Compound  Symmetry  System  Functional  Remark  Result  experimental value
RbCr11O17  R3m  -  DFT-r2SCAN  -  largest single-site spin moment (m$_{max}$) 3.500 μB  -
F$_2$O$_5$Rb$_2$V$_2$  C2/c  -  PBE+U  -  largest single-site spin moment (m$_{max}$) 0.000 μB  -
Be2Cr2Co  Pnnm  -  DFT-PBE  -  largest single-site spin moment (m$_{max}$) 0.000 μB  -
Hf2TiVO8  P-42m  -  PBEsol+U  -  largest single-site spin moment (m$_{max}$) 1.007 μB  -
murashkoite (FeP)  -  (001)-plane biaxial strain: +3%  DFT-PBEsol  -  largest single-site spin moment (m$_{max}$) 0.645 μB; E(ε) − E(0) 24.43 meV/atom; mean in-plane stress σ$_∥$ (positive = tensile) 11.30 GPa  unstrained FeP (Pnma): ordered moment = 0.46 μB (for Fe, 4.2 K, Fe I site)
manganese sulfide (MnS)  Cmc2$_1$  -  DFT-PBEsol  -  largest single-site spin moment (m$_{max}$) 3.878 μB  MnS (α, Fm-3m): ordered moment = 5 μB (for Mn, low temperature, neutron diffraction)
CuF2  -  sheet, on the lattice of AgF2  DFT-r2SCAN  -  largest single-site spin moment (m$_{max}$) 0.753 μB  -
Cr8Fe3Ge3Si2  Pm-3m  -  DFT-PBE  -  largest single-site spin moment (m$_{max}$) 2.510 μB  -
BrCrS  -  two-dimensional (2D) nanosheet  DFT (LDA)  -  largest single-site spin moment (m$_{max}$) 2.797 μB  -
Li$_3$O$_8$P$_2$V  C2/m  -  PBE+U  -  largest single-site spin moment (m$_{max}$) 1.910 μB  -
lithium vanadium manganese oxide (LiV$_3$Mn$_2$O$_8$)  C2/m  -  DFT-r2SCAN  -  largest single-site spin moment (m$_{max}$) 4.410 μB  -
Ca-Mg-Co compound Ca$_2$MgCo$_9$  R3m  -  DFT-PBE  -  largest single-site spin moment (m$_{max}$) 1.710 μB  -
Rb2MnF6  Fm-3m  +1.6% biaxial strain in the (111) plane, other dimensions held  AM05  -  largest single-site spin moment (m$_{max}$) 2.631 μB; E(ε) − E(0) 0.909 meV/atom; mean in-plane stress σ$_∥$ (positive = tensile) 0.542 GPa  -
lithium iron niobium oxide (Li$_3$Fe$_3$NbO$_8$)  R$\bar{3}$m  +0.75% uniaxial deformation along [0001]  DFT-PBE  -  largest single-site spin moment (m$_{max}$) 3.865 μB; E(ε) − E(0) 0.139 meV/atom; uniaxial stress σ (positive in tension) 0.940 GPa  -
rubidium vanadium oxide (Rb$_3$V$_3$O$_8$)  P$\bar{3}$m1  -  PBE+U  -  largest single-site spin moment (m$_{max}$) 1.840 μB  -
bismuth iron aluminum oxide (Bi$_2$FeAlO$_6$)  R3  +0.75% uniaxial deformation along [0001]  DFT-PBEsol  not the ground state  largest single-site spin moment (m$_{max}$) 3.950 μB; E(ε) − E(0) 0.226 meV/atom; uniaxial stress σ (positive in tension) 1.156 GPa  -
CrNaP$_2$S$_7$  C2  (001)-plane biaxial strain: +2.4%  PBE0  -  largest single-site spin moment (m$_{max}$) 3.022 μB  -
GeO$_5$SrV  C2/c  -  PBE+U  -  largest single-site spin moment (m$_{max}$) 1.030 μB  -
FeLiO$_8$S$_2$  C2/m  pressurized to 6 GPa  DFT-PBEsol  -  largest single-site spin moment (m$_{max}$) 3.778 μB  FeLiO8S2 (P21/c) at ambient pressure: ordered moment = 4.33 μB (for Fe, 1.85 K, neutron powder diffraction)
titanium bromide (TiBr$_2$)  Fm$\bar{3}$m  -  DFT (LDA)  -  largest single-site spin moment (m$_{max}$) 1.940 μB  -
Ni4TiGeO8  F-43m  +0.75% biaxial strain in the (111) plane  DFT-PBE  -  largest single-site spin moment (m$_{max}$) 1.582 μB  -
cobalt chloride (CoCl$_2$)  C2/m  -  PBE+D2  not the ground state  largest single-site spin moment (m$_{max}$) 2.427 μB  CoCl2 (rhombohedral, R-3m): ordered moment = 3.1 μB (for Co, neutron diffraction)
strontium cobalt tin oxide (Sr$_2$CoSn$_2$O$_7$)  P$\bar{4}$2$_1$m  -  PBE+U  -  largest single-site spin moment (m$_{max}$) 2.670 μB  -
sodium vanadium oxide (Na$_2$VO$_3$)  Cmc2$_1$  -  DFT-r2SCAN  -  largest single-site spin moment (m$_{max}$) 0.993 μB  -
CaFeO$_6$Si$_2$ hedenbergite  -  in the ferromagnetic phase  AM05  -  largest single-site spin moment (m$_{max}$) 3.585 μB  -
magnesium manganese telluride (MgMnTe$_2$)  P3m1  -  PBE0  not the ground state  largest single-site spin moment (m$_{max}$) 4.492 μB  -
MnSe  P63/mmc  +0.5% uniaxial strain along [0001]  DFT-PBEsol  -  largest single-site spin moment (m$_{max}$) 3.857 μB; E(ε) − E(0) 0.122 meV/atom; uniaxial stress σ (positive in tension) 0.504 GPa  -
magnesium cobalt tin oxide (MgCo$_3$Sn$_4$O$_{12}$)  Im$\bar{3}$  -  PBE+U  -  largest single-site spin moment (m$_{max}$) 2.690 μB  -
BaSrMnWO6  F-43m  at 4 GPa  DFT-PBEsol  doubtful: the k-mesh, or the interpolation on it, may be too coarse  largest single-site spin moment (m$_{max}$) 3.018 μB  -
chromium bromide (CrBr$_3$)  -  two-dimensional (2D) nanosheet  RPBE  -  largest single-site spin moment (m$_{max}$) 3.177 μB  -
titanium chromium oxide (TiCrO$_3$)  R3c  -  DFT (LDA)  -  largest single-site spin moment (m$_{max}$) 2.174 μB  -
hexagonal ReMo₃S₈  P6̄m2, hexagonal  biaxially strained by +3% in the (0001) plane  DFT-r2SCAN  -  largest single-site spin moment (m$_{max}$) 0.509 μB  -